MoN$_{2}$Zr (10-10) in P31m, 10.6 Å thick film by HSE06 (remark: doubtful: it includes the strain energy of another functional's geometry) => surface energy 3.20 J/m²
B6AlInSb6As2 in Fmm2 by MACE-MPA-0 (machine-learned potential) => modulus of rigidity (Hill average) 34.17 GPa, isotropic Young's modulus in the Voigt–Reuss–Hill (VRH) scheme 91.60 GPa, highest zone-center phonon frequency of the computed cell 481.6 cm^-1, alloy formation enthalpy from the Pmm2 parent compounds B$_{3}$AlSb$_{3}$As and B$_{3}$InSb$_{3}$As 7.540 meV/atom, ν$_{VRH}$ 0.340, H$_{V}$ (empirical estimate) 5.160 GPa
MoPtS$_{6}$Sn in P312 by HLE17 (remark: doubtful: the gap is so narrow that the bands may be inverted) => electron band mass 0.88 m_0
InGaAl5P7 in R3m, neutral Al vacancy (site 4 of 5), 42-atom cell by PBEsol => highest spin moment of any atom 0.273 Bohr magnetons
plumboselite (Pb3SeO5) in Cmc21, sheet, 2 layers by rVV10 => ionization potential 5.48 eV
CoNb$_{3}$Ru$_{5}$Ta in Cm by r2SCAN => V/N 15.0 Å3/atom
Fe$_{3}$Mn$_{5}$ in Cmmm, Al at the Fe position (Al$_\text{Fe}$) (next to 4 Fe and 8 Mn), sublattice concentration 1/12 by PBEsol (remark: doubtful) => DOS within ~0.4 eV of E$_{F}$ 1.138 states/eV per atom, spin polarization around the Fermi energy -7.99 %, net μ$_{spin}$ per cell 2.717 Bohr magnetons, highest spin moment of any atom 1.666 Bohr magnetons
FeNaO$_{8}$Se$_{2}$ in C2/m, F at the O position (F$_\text{O}$) (site 3 of 3), sublattice concentration 1/24 by HLE16 => net μ$_{spin}$ per cell 14 Bohr magnetons, highest spin moment of any atom 3.945 Bohr magnetons
Ag2PdF4, (010) film, about 9 Å thick (on the ordered crystal's own axes), with H for the outermost F by HSE06 => calculated min. direct gap 2.921 eV
Ba$_{5}$Bi$_{3}$O in Fmmm, neutral missing Ba atom (V$_\text{Ba}$) (12-fold site), 36-atom supercell, elemental reference states by PBEsol => energy of formation 2.70 eV
ordered Sn$_{0.25}$Si$_{0.25}$Ge$_{0.5}$ in P1, neutral missing Ge atom (V$_\text{Ge}$) (site 3 of 8), 32-atom host supercell by HSE06 => calculated energy gap between occupied and unoccupied states 0.000 eV
AlB2PAs2 in Imm2 by r2SCAN => V/N 15.8 Å3/atom
CuRu$_{2}$Ti$_{3}$ in P4/mmm by HSE06 => DOS within ~0.4 eV of E$_{F}$ 0.471 states/eV per atom
LaNiAu2 in Cmcm by PBEsol => wavenumber of the lowest-lying optical phonon at the Brillouin zone centre (negative if imaginary) 63.98 cm^-1
MoSTe$_{3}$W in Cm, I at the Te position (I$_\text{Te}$) (site 1 of 3), sublattice concentration 1/12 by HSEsol => calculated energy gap between occupied and unoccupied states 0.606 eV, net μ$_{spin}$ per cell 1 Bohr magnetons, highest spin moment of any atom 0.692 Bohr magnetons
Ti3Mo3Al2 in R32, neutral Ti-on-Al antisite, 32-atom cell by optPBE-vdW => DOS within ~0.4 eV of E$_{F}$ 1.105 states/eV per atom
W$_{2}$Zr$_{3}$ in Fmmm by PBEsol (remark: doubtful: it relaxed to a cell whose proportions differ from the given one's by over 8%) => V/N 19.1 Å3/atom
CoP$_{2}$Rh$_{4}$Sr in Immm by PET-OMat-S (machine-learned potential) => ΔE$_{f}$ -0.65 eV/atom
Ca$_{2}$Cl$_{3}$O$_{2}$ (010) in C2/m, 8.0 Å thick film by r2SCAN => ionization potential 6.24 eV
Co$_{2}$NiRu$_{2}$Si$_{10}$, thin (110)-oriented layer, ~9 Å thick, indexed on the ordered crystal's axes, outermost Co replaced by V by r2SCAN (remark: doubtful) => E$_{vac}$ − E$_{F}$ 4.09 eV
Hf3InN in Cmcm by OFR2 => DOS within ~0.4 eV of E$_{F}$ 0.495 states/eV per atom
cadmium(II) sulfide in P4$_{2}$/mnm by BEEF-vdW => calculated min. direct gap 1.372 eV [experimental value: CdS (P63mc): band gap 2.42 eV (bulk)]
IrO$_{12}$Sc$_{6}$ in R-3 by r2SCAN => V/N 11.3 Å3/atom
CaRh$_{4}$Sn$_{2}$Y (11-20) in P-6m2, 4.4 Å thick film by r2SCAN+SOC => DOS within ~0.2 eV of E$_{F}$ 0.808 states/eV per atom
Al$_{3}$GaN$_{7}$Y$_{3}$ in Cm by PBEsol => V/N 13.4 Å3/atom
wolframite-type scandium orthoniobate in P2/c, Ga at the Nb position (Ga$_\text{Nb}$), sublattice concentration 1/4 by PBEsol => calculated largest eigenvalue gap in the neighborhood of the Fermi level 3.222 eV, calculated energy gap between occupied and unoccupied states 0.000 eV [experimental value: undoped ScNbO4 (monoclinic wolframite-type, P2/c): band gap 4.8 eV (powder, UV-vis diffuse reflectance)]
In2GaAl2BAs6 in Cm by PET-OMAD-S (machine-learned potential) => ΔE$_{f}$ -0.16 eV/atom
ordered Mg$_{0.25}$Cd$_{0.75}$S in P-4m2, Se at the S position (Se$_\text{S}$) (next to 2 Cd and 2 Mg), sublattice concentration 1/16 by DD-RSH-CAM => calculated largest eigenvalue gap in the neighborhood of the Fermi level 2.968 eV, calculated energy gap between occupied and unoccupied states 2.968 eV
AgAuMg$_{2}$ in Fm-3m by HSE06 => DOS within ~0.4 eV of E$_{F}$ 0.238 states/eV per atom
LaScC in Pmmn, (010) surface, 13.7 Å film by HSE06 => DOS within ~0.2 eV of E$_{F}$ 0.523 states/eV per atom
TiSi3TaC5 in P3m1, W substituting for Ta, 1 in 4 by HSE06 => DOS within ~0.4 eV of E$_{F}$ 0.135 states/eV per atom
Sr2Zn2Sb2O in P63/mmc by HSE06 => calculated largest eigenvalue gap in the neighborhood of the Fermi level 1.136 eV, calculated energy gap between occupied and unoccupied states 1.136 eV